{"compound": "GaAlBAs3", "space_group": "P3m1", "method": "SOGGA11", "bulk modulus [GPa]": 87}
{"compound": "In2SnTe", "space_group": "I-42d, #122", "method": "DFT (PBEsol)", "bulk modulus [GPa]": 36}
{"compound": "MgPbSn4Se5S", "space_group": "Pm", "method": "DFT (PBEsol)", "bulk modulus [GPa]": 46}
{"compound": "TaRuPt4", "space_group": "F-43m", "method": "DFT (PBEsol)", "bulk modulus [GPa]": 273}
{"compound": "BaLa2ZrO6", "space_group": "R3", "method": "r2SCAN meta-GGA", "bulk modulus [GPa]": 105}
{"compound": "Hg2Zn2SSe3", "space_group": "R3m", "method": "Stillinger-Weber (force field)", "bulk modulus [GPa]": 64}
{"compound": "Al6HfTi", "space_group": "P-6m2, #187", "method": "DFT (PBEsol)", "bulk modulus [GPa]": 108}
{"compound": "magnesium oxide (MgO)", "space_group": "Fm-3m, #225", "observed": "bulk modulus = 164 GPa", "method": "DFT (PBEsol)", "bulk modulus [GPa]": 161}
{"compound": "Cd2S3Te2Zn3", "space_group": "R3m, #160", "method": "Stillinger-Weber (force field)", "bulk modulus [GPa]": 80}
{"compound": "CMgScY2", "space_group": "P4/mmm, #123", "method": "HSE06 hybrid DFT", "bulk modulus [GPa]": 76}
{"compound": "PbAgO2", "space_group": "P4/mmm", "method": "DFT (PBEsol)", "bulk modulus [GPa]": 111}
{"compound": "AlBi2In", "space_group": "I-42d, #122", "method": "DFT (PBEsol)", "bulk modulus [GPa]": 39}